Computed values

Crystal & Space group & expt. & Method & Remark & Result \\
\hline
NaGaO2 & I-42d & - & evGW0 from r²SCAN & - & smallest direct gap from eigenvalue self-consistent GW0 5.98 eV \\
NaBaNiGe & Cmcm & - & DFT-r2SCAN & - & mean atomic volume 32.0 Å3/atom \\
Y₄IrI₅ & C2/m & - & DFT-PBEsol & - & calculated density 5.99 g/cc; DOS(EF) 0.46 per eV per atom \\
RbAuC4 & P6/mmm & - & DFT-PBE & - & calculated density 4.84 g/cc; E_hull (compound itself excluded from the hull) -21 meV atom⁻¹; cohesive energy 6.00 eV per atom; DOS(EF) 0.16 per eV per atom \\
YSbO₄ & P2/c & - & a calculation of effective masses (r²SCAN on HSE06's structure, without spin-orbit coupling) & - & mean hole effective mass mh* 3.36 m0; electron density-of-states effective mass 0.49 m0; minimum directional electron effective mass 0.45 m0; maximum directional electron effective mass 0.60 m0; energy of the next band above the CBM at the same k-point, relative to the CBM 2.10 eV; m*_DOS,h 6.53 m0 \\
strontium nitride bromide (Sr₂NBr) & R-3m & - & DFT-HSE06 & - & computed energy band gap 2.91 eV \\
KNa₄Cl₅ & P6₃/mmc & - & the Bethe-Salpeter equation (on r²SCAN's bands) & - & total oscillator strength per unit volume of the lowest-energy bright exciton 3.96 per nm³; singlet–triplet exchange splitting of the lowest exciton 103.6 meV; f_osc (first bright exciton, optimal polarization) 5.9 per nm³; BSE binding energy of the lowest singlet exciton 0.964 eV; E(first bright exciton) − E(S1) 27 meV; splitting between the lowest singlet and the first non-dark singlet 27 meV \\
LuAlSnO₅ & Pbam & - & DFT-r2SCAN & - & calculated density 7.32 g/cc; E_hull (compound itself excluded from the hull) 111 meV atom⁻¹; cohesive energy 6.03 eV per atom \\
CsCl-type TiRu & - & - & r²SCAN, for the best-conducting or the mean polarisation & above a zero of ε1 at 0.80 eV that is too damped to count & lowest plasmon energy for the most conductive or the average polarisation 10.93 eV \\
BaCu₂O₂ & Fmmm & - & DFT-HSE06 & - & E_form -1.26 eV per atom \\
AlSi₃As & Cc & - & DFT-PBE & - & mean atomic volume 22.1 Å3/atom \\
Nb3Mo3SnSi & R3 & - & r²SCAN+rVV10, for the best-conducting or the mean polarisation & - & lowest plasmon energy for the most conductive or the average polarisation 20.64 eV \\
Na₂TlAgF₆ & R3 & - & DD-r²SCANH with spin-orbit coupling & - & DD-r2SCANH minimum direct gap minus fundamental gap 0.00 eV \\
LiLuIn₂ & Fm-3m & - & DFT-r2SCAN & - & E_form -0.42 eV per atom \\
Li₂TaNbO₆ & R3 & - & DFT-r2SCAN & - & frequency of the highest optical mode at q = 0 neglecting LO–TO splitting 792 cm^-1; wavenumber of the most intense Raman band in the 120–400 cm⁻¹ region 265 cm^-1; Raman scattering efficiency of the strongest peak in the 120–400 cm⁻¹ range 79.5 10⁻⁹ per cm and steradian; combined scattering efficiency of all Raman peaks from 120 to 400 cm⁻¹ (longitudinal optical phonons omitted) 310.1 10⁻⁹ per cm and steradian; fraction of the full spectrum's integrated Raman intensity due to the strongest line from 120 to 400 cm⁻¹ 9 % \\
KFeZnAs2 & I-4m2 & - & DFT-r2SCAN & - & maximum on-site magnetic moment 3.26 Bohr magnetons; volume magnetization μ0M 0.00 T; energetic preference for ferromagnetism over the lowest-lying alternative ordering -387.9 meV per magnetic atom \\
Li₂HfBr₆ & C2/m & - & r²SCAN+rVV10 & - & mean atomic volume 26.7 Å3/atom \\
NaLi₂GaF₆ & R3 & - & DFT-r2SCAN & - & mean atomic volume 10.5 Å3/atom \\
Be₂BrF₃ & Ima2 & - & DFT-r2SCAN & - & mean atomic volume 17.2 Å3/atom \\
CuAl2P5 & Pmn21 & - & DFT-HSE06 & - & computed minimum direct band gap 1.69 eV \\
NaAlI4 & Pmn21 & - & r²SCAN+rVV10 & - & E_form -0.99 eV per atom \\
CaPd₃ & Pm-3m & - & anisotropic Eliashberg theory in PBEsol & - & Tc obtained by solving the anisotropic Eliashberg equations 0.0 K \\
K₃Lu(AsO₄)₂ & P-3m1 & - & DFT-r2SCAN & - & E_form -2.21 eV per atom \\
BiCdSe₂I & C2/m & - & r²SCAN+rVV10 & - & E_form -0.58 eV per atom \\
KTh₂Se₆ & I4/mmm & - & r²SCAN+rVV10 & - & mean atomic volume 26.9 Å3/atom \\
Li2AuIn & F-43m & - & phonons alone in PBEsol, at 300 K & - & electron λ_mfp(300 K) 11.3 nm \\
Co3IrN & Pm-3m & - & DFT-r2SCAN & - & net magnetic moment μ 1.29 μ_B/atom \\
Ba₂Sr₂Hg & I4/mmm & - & DFT-r2SCAN & - & calculated density 4.31 g/cc; cohesive energy 1.87 eV per atom \\
Ag6CdZn & Fm-3m & - & PBEsol, Reuss's bound at 300 K & - & Reuss lower bound on the bulk modulus at T = 300 K from GGA-PBEsol 102 GPa \\
K₃RhH₆F₁₂ & R-3 & - & r²SCAN+rVV10 & - & net magnetic moment μ 0.00 μ_B/atom \\
Li₇Pd₄Ga₅ & P-43m & - & r²SCAN, for the best-conducting or the mean polarisation & above a zero of ε1 at 4.34 eV that is too damped to count & lowest plasmon energy for the most conductive or the average polarisation 14.14 eV \\
rhombohedral molybdenum disulfide & - & volume 17.68 Å³/atom (diffraction) & r²SCAN+rVV10 & - & mean atomic volume 18.0 Å3/atom \\